Ge$_{4}$SSe$_{2}$Te [R3m, No. 160] / PET-MAD-S 1.6 (machine-learned potential) / shear modulus (VRH average): 22.30 GPa / Hill-averaged Young's modulus: 54.19 GPa / c$_{11}$: 84.60 GPa / c$_{12}$: 23.79 GPa / c$_{13}$: 23.20 GPa / c$_{33}$: 26.30 GPa
W2RuCu [Cmmm] / PET-OMAD-S (machine-learned potential) / shear modulus (VRH average): 98.90 GPa / Hill-averaged Young's modulus: 264.5 GPa / VRH Poisson's ratio: 0.337 / isotropic aggregate V$_{P}$: 5.067 km s⁻¹ / speed of sound (shear waves, polycrystal): 2.510 km s⁻¹ / Debye temperature from elastic constants: 347.4 K
ZrNi$_{5}$As [P4/mmm, No. 123] / PET-OMat-S (machine-learned potential) / shear modulus (VRH average): 56.00 GPa / Hill-averaged Young's modulus: 150.6 GPa / c$_{11}$: 223.6 GPa / c$_{12}$: 132.9 GPa / c$_{13}$: 133.0 GPa / c$_{33}$: 211.9 GPa
NiGa$_{2}$S$_{4}$ [I-4, No. 82] / MACE-MPA-0 (machine-learned potential) / shear modulus (VRH average): 17.49 GPa / Hill-averaged Young's modulus: 45.40 GPa / c$_{11}$: 45.21 GPa / c$_{12}$: 30.83 GPa / c$_{13}$: 31.79 GPa / c$_{33}$: 62.47 GPa
KNa$_{2}$VO$_{4}$ [I-42m, No. 121] / vdW-DF3-opt2 / shear modulus (VRH average): 18.57 GPa / Hill-averaged Young's modulus: 49.02 GPa / c$_{11}$: 105.3 GPa / c$_{12}$: 24.28 GPa / c$_{13}$: 34.43 GPa
HgZnSSe [R3m, No. 160] / PET-MAD-S 1.6 (machine-learned potential) / shear modulus (VRH average): 20.27 GPa / Hill-averaged Young's modulus: 54.40 GPa / c$_{11}$: 86.06 GPa / c$_{12}$: 41.91 GPa / c$_{13}$: 39.34 GPa / c$_{33}$: 103.6 GPa
NiCu$_{2}$Zn [P4/mmm, No. 123] / PET-OMAD-S (machine-learned potential) / shear modulus (VRH average): 65.09 GPa / Hill-averaged Young's modulus: 171.8 GPa / c$_{11}$: 205.8 GPa / c$_{12}$: 140.6 GPa / c$_{13}$: 130.1 GPa / c$_{33}$: 212.6 GPa
Al$_{3}$Ga [Pm-3m, No. 221] / PET-OMAD-S (machine-learned potential) / shear modulus (VRH average): 23.20 GPa / Hill-averaged Young's modulus: 63.04 GPa / c$_{11}$: 98.35 GPa / c$_{12}$: 62.42 GPa / c$_{44}$: 27.53 GPa / VRH Poisson's ratio: 0.359
Ta3W5N8 [C2/m] / MACE-MPA-0 (machine-learned potential) / shear modulus (VRH average): 182.4 GPa / Hill-averaged Young's modulus: 481.3 GPa / highest phonon frequency at q = 0 for the cell used in the calculation: 600.3 cm⁻¹ / VRH Poisson's ratio: 0.319 / isotropic aggregate V$_{P}$: 6.595 km s⁻¹ / speed of sound (shear waves, polycrystal): 3.400 km s⁻¹
RbOsF$_{6}$ [R-3m, No. 166] / PBEsol / shear modulus (VRH average): 6.45 GPa / Hill-averaged Young's modulus: 16.82 GPa / c$_{11}$: 26.03 GPa / c$_{12}$: 11.96 GPa / c$_{13}$: 6.56 GPa / c$_{33}$: 26.38 GPa
Mg3ScAg4 [P4/mmm] / MACE-MPA-0 (machine-learned potential) / shear modulus (VRH average): 25.73 GPa / Hill-averaged Young's modulus: 67.42 GPa / c$_{11}$: 108.6 GPa / c$_{12}$: 23.11 GPa / c$_{13}$: 50.71 GPa / c$_{33}$: 68.66 GPa
Cs$_{2}$InCl$_{5}$ [I4mm, No. 107] / PBEsol / shear modulus (VRH average): 4.12 GPa / Hill-averaged Young's modulus: 10.89 GPa / c$_{11}$: 14.76 GPa / c$_{12}$: 7.05 GPa / c$_{13}$: 8.48 GPa
LuVS$_{4}$ [C2/c, No. 15] / SevenNet-0 (machine-learned potential) / shear modulus (VRH average): 21.02 GPa / Hill-averaged Young's modulus: 57.52 GPa / VRH Poisson's ratio: 0.368 / isotropic aggregate V$_{P}$: 4.465 km s⁻¹ / speed of sound (shear waves, polycrystal): 2.042 km s⁻¹ / Debye temperature from elastic constants: 254.8 K
LuSc3N4 [P4/mmm] / PET-OMAD-S (machine-learned potential) / shear modulus (VRH average): 159.8 GPa / Hill-averaged Young's modulus: 375.8 GPa / c$_{11}$: 417.9 GPa / c$_{12}$: 82.11 GPa / c$_{13}$: 83.49 GPa / c$_{33}$: 406.9 GPa
tetragonal PbTiO3 [P4mm] / r2SCAN / shear modulus (VRH average): 41.31 GPa / Hill-averaged Young's modulus: 103.6 GPa / c$_{11}$: 238.8 GPa / c$_{12}$: 104.3 GPa / c$_{13}$: 72.59 GPa / c$_{33}$: 41.61 GPa [experimental value: Young's modulus = 81 GPa (298 K), C11 = 235 GPa (perovskite, 300 K, Brillouin scattering), C12 = 97 GPa (perovskite, 300 K, Brillouin scattering), C13 = 70 GPa (tetragonal), C33 = 70 GPa (single crystal, Brillouin scattering)]
BaBSe$_{3}$ [P1, No. 1] / SevenNet-0 (machine-learned potential) / shear modulus (VRH average): 6.37 GPa / Hill-averaged Young's modulus: 16.89 GPa / VRH Poisson's ratio: 0.325 / isotropic aggregate V$_{P}$: 2.394 km s⁻¹ / speed of sound (shear waves, polycrystal): 1.219 km s⁻¹ / Debye temperature from elastic constants: 131.2 K
Cd$_{2}$Zn$_{3}$S$_{2}$Te$_{3}$ [R3m, No. 160] / PET-MAD-S 1.6 (machine-learned potential) / shear modulus (VRH average): 19.88 GPa / Hill-averaged Young's modulus: 52.59 GPa / c$_{11}$: 78.49 GPa / c$_{12}$: 34.10 GPa / c$_{13}$: 32.19 GPa / c$_{33}$: 92.54 GPa
InGaN2 [Cm] / r2SCAN / shear modulus (VRH average): 77.71 GPa / Hill-averaged Young's modulus: 201.0 GPa / highest phonon frequency at q = 0 for the cell used in the calculation: 651.9 cm⁻¹ / formation energy referenced to the P63mc phases of InN and GaN: 59.58 meV per atom / VRH Poisson's ratio: 0.293 / H$_{V}$ (empirical estimate): 11.73 GPa
ScNbO4 [P21/c] / SevenNet-0+D3(BJ) (machine-learned potential) / shear modulus (VRH average): 77.29 GPa / Hill-averaged Young's modulus: 204.8 GPa / highest phonon frequency at q = 0 for the cell used in the calculation: 791.5 cm⁻¹ / VRH Poisson's ratio: 0.325 / isotropic aggregate V$_{P}$: 8.044 km s⁻¹ / speed of sound (shear waves, polycrystal): 4.097 km s⁻¹
SnSi$_{2}$Ge$_{2}$O$_{9}$ [C2, No. 5] / HISS / shear modulus (VRH average): 52.87 GPa / Hill-averaged Young's modulus: 137.5 GPa / highest phonon frequency at q = 0 for the cell used in the calculation: 1125 cm⁻¹ / formation energy referenced to the C2 phases of SnGe$_{4}$O$_{9}$ and SnSi$_{4}$O$_{9}$: -14.67 meV per atom / VRH Poisson's ratio: 0.300 / isotropic aggregate V$_{P}$: 6.324 km s⁻¹
BeCd$_{3}$TeS$_{3}$ [R3m, No. 160] / GAM / shear modulus (VRH average): 21.07 GPa / Hill-averaged Young's modulus: 55.04 GPa / c$_{11}$: 77.80 GPa / c$_{12}$: 32.84 GPa / c$_{13}$: 29.81 GPa
BaAg$_{2}$GaSn [Imm2, No. 44] / PET-OMat-S (machine-learned potential) / shear modulus (VRH average): 14.97 GPa / Hill-averaged Young's modulus: 40.39 GPa / VRH Poisson's ratio: 0.349 / isotropic aggregate V$_{P}$: 3.059 km s⁻¹ / speed of sound (shear waves, polycrystal): 1.472 km s⁻¹ / Debye temperature from elastic constants: 166.2 K
Ba2Zn2AsSbF2 [P4mm] / PBEsol / shear modulus (VRH average): 23.52 GPa / Hill-averaged Young's modulus: 61.15 GPa / c$_{11}$: 98.22 GPa / c$_{12}$: 31.16 GPa / c$_{13}$: 36.78 GPa / c$_{33}$: 62.07 GPa
Rb$_{2}$CaMgAs$_{2}$ [P-4m2, No. 115] / SOGGA / shear modulus (VRH average): 14.70 GPa / Hill-averaged Young's modulus: 36.90 GPa / c$_{11}$: 53.38 GPa / c$_{12}$: 11.35 GPa / c$_{13}$: 15.09 GPa